Simulation summary

Task: estimate the PET-OMat-S (machine-learned potential) result for TiO2 (anatase) (under uniaxial strain of -1.5% in the [001] direction) (remark: without LO-TO splitting).
Answer: highest-frequency Γ mode without LO–TO splitting 599 1/cm
Experimentally, unstrained TiO2 (anatase, I41/amd) has a highest zone-centre phonon of 639 cm⁻¹ (powder, Raman).

Task: estimate the DFT-PBEsol result for orthorhombic Cr3Fe3Ge2 (Amm2) (shear strain of +3% between the [100] and [010] directions).
Answer: mean nearest-neighbour (NN) spacing 2.470 Å, shortest bond length from Cr to its first coordination sphere 2.445 Å and longest Cr–X distance (X = first-shell neighbor) 2.667 Å